First-principles data

When a (11-20) slab of AlB2-type B2Zr (4.7 Å thick) is calculated with RPBE (remark: doubtful: the k-mesh, or the interpolation on it, may be too coarse), the density of states within about 0.2 eV of the Fermi level is 0.342 states/eV per atom.

We ran DFT (PBE) on ordered CaZr0.5Ti0.5O3 (space group I4/m) and found that its volume is 12 Å³ per atom.

We ran MACE-MPA-0 (machine-learned potential) on CuSnAs2 (space group I-42d) and found that its volume is 25 Å³ per atom.

When Cs2S3 (space group Cmc21) is calculated with PW91 (remark: doubtful: it includes the strain energy of another functional's geometry), the formation energy is -0.8 eV per atom.

We ran DFT (PBEsol) on a (111) slab of bcc Fe (space group Im-3m) (7.2 Å thick) (remark: doubtful) and found that its net magnetic moment is 2.5 μB per atom.

We ran DFT (PBE) on a free-standing 2D crystal of Mo2O11Ta2 (space group R-3m) (2 layers thick) and found that its electron affinity is 6.1 eV.

We ran SevenNet-l3i5 (machine-learned potential) on CoGe3Pd2Ti3 (space group Amm2) (remark: without LO-TO splitting) and found that its highest zone-center phonon frequency is 268 cm⁻¹.

When C4GePbSi4Sn2 (space group Cm) is calculated with DFT (PBE), the density of states within about 0.4 eV of the Fermi level is 0.182 states/eV per atom.

We ran revPBE on As2PSb3Sr3Zn6 (space group P31m) and found that its theoretical band gap is 0.0 eV.

When LaNb2O8Y (space group C2) is calculated with DFT (PBE), the volume is 13 Å³ per atom.

We ran DFT (PBE) on the (10-10) surface of breithauptite (NiSb) (space group P63/mmc) (10.3 Å film) and found that its density of states within about 0.2 eV of the Fermi level is 0.692 states/eV per atom.

When a (110) slab of Mn (space group Fm-3m) (13.5 Å thick) is calculated with PET-MAD-S 1.6 (machine-learned potential), the surface energy is 3.2 J/m².

We ran DFT (PBEsol) on ordered Ta0.5Nb1.5Se8I (space group I222) and found that its mean distance from Nb to its 8 nearest neighbours is 2.648 Å.

When a (11-20) slab of CuPt-ordered Ga0.5Al0.5As (space group R3m) (6.1 Å thick) is calculated with HSEsol, the theoretical smallest direct gap is 1.070 eV.

We ran PBE+D3(BJ) on gallium-site mercury (Hg_{Ga}) in ordered In0.75Ga0.25Se (space group P3m1) (1 out of 4) and found that its lattice constant a is 3.996 Å, its lattice constant c is 16.47 Å, its mean distance from the doped site to its 4 nearest neighbours is 2.717 Å and its change in volume per atom is 0.441 %.

We ran HSE06+D3(BJ)-ATM on a (10-10) slab of InN3Sc2 (space group P-3m1) (5.6 Å thick) and found that its ionization potential is 4.2 eV.

We ran PBE+D3(BJ) on a neutral S vacancy (site 1 of 2) in NbS2Cl2 (space group C2/m) (30-atom cell, from the pure elements) and found that its formation energy is 0.8 eV.

When a (100) film of InBi (about 12 Å thick) is calculated with DFT (PBEsol) (remark: doubtful), the density of states within about 0.2 eV of the Fermi level is 0.506 states/eV per atom.

When Al2As3B3P2 (space group Cm) is calculated with PET-MAD-S 1.6+D3(BJ) (machine-learned potential), the shear modulus (Hill average) is 75.86 GPa, the Young's modulus (Hill average) is 183.1 GPa, the highest zone-centre vibration of the computed cell is 700.5 cm⁻¹, the energy of mixing from Al2B3P5 and Al2B3As5 in the Cm structure is 28.31 meV/atom, the Poisson's ratio (Hill average) is 0.207 and the Vickers hardness (empirical estimate) is 11.45 GPa.

When the (001) surface of Ag2CuAl2 (space group Immm) (6.8 Å film) is calculated with PW91 (remark: doubtful), the density of states within about 0.2 eV of the Fermi level is 0.558 states/eV per atom.

When a neutral La vacancy in LaYAl2O6 (space group R32) (40-atom cell) is calculated with RPBE, the net spin moment of the cell is 2.998 μB and the largest spin moment on one atom is 0.364 μB.

When Zn5S3Se2 (space group R3m) is calculated with DFT (PBEsol), the volume is 20 Å³ per atom.

We ran LDA+SOC on the (11-20) surface of GaAlNAs (space group P3m1) (7.1 Å film) and found that its electron affinity is 4.7 eV.

We ran RPBE on copper-site cadmium (Cd_{Cu}) in Al4CuZn (space group I422) (1 out of 4) (remark: doubtful: it includes the strain energy of another functional's geometry) and found that its substitution energy is 1.4 eV.

When Ga3AsSb2 (space group P3m1) is calculated with revPBE+SOC (remark: doubtful), the density of states within about 0.4 eV of the Fermi level is 0.051 states/eV per atom.

When orthorhombic PtSi (space group Pnma) is calculated with PET-OMat-S (machine-learned potential), the volume is 15 Å³ per atom. When it is measured, the volume is 14.95 Å³/atom (diffraction).

When ZrHO (space group F-43m) is calculated with TPSS (remark: doubtful: it includes the strain energy of another functional's geometry), the energy of mixing from ZrH2 and ZrO2 in the Fm-3m structure is 220.0 meV/atom.

When a (010) slab of HfN2Nb (space group C2/m) (4.6 Å thick) is calculated with r2SCAN meta-GGA, the theoretical band gap is 0.0 eV.

We ran DFT (PBEsol) on indium-site tin (Sn_{In}) (site 1 of 6) in In6N5P (space group P3m1) (with 5.56% tin) and found that its density of states within about 0.4 eV of the Fermi level is 0.065 states/eV per atom.

When a (10-10) slab of Al2S3 (space group R-3c) (3.5 Å thick) is calculated with PET-OMat-S (machine-learned potential), the surface energy is 0.1 J/m².

We ran r2SCAN+D3(BJ) on a sheet of AlOCl (space group Pmmn) (2 layers) and found that its cleavage energy is 0.2 J/m².

When a neutral Mo vacancy (site 2 of 2) in MoN (space group P63/mmc) (32-atom cell) is calculated with DFT (PBE), the density of states within about 0.4 eV of the Fermi level is 0.412 states/eV per atom.